Calculated properties

| Crystal | Space group | lab value | Functional | Result |
|---|---|---|---|---|
| Tl4CdI6 | P4/mnc | a = 9.232, c = 9.601 Å (293 K, diffraction) | r2SCAN0 | a 9.302 Å; length of lattice vector c 9.833 Å |
| half-Heusler titanium cobalt antimonide | - | a = 5.883 Å (C1b half-Heusler, X-ray powder diffraction) | BLYP | a 5.979 Å |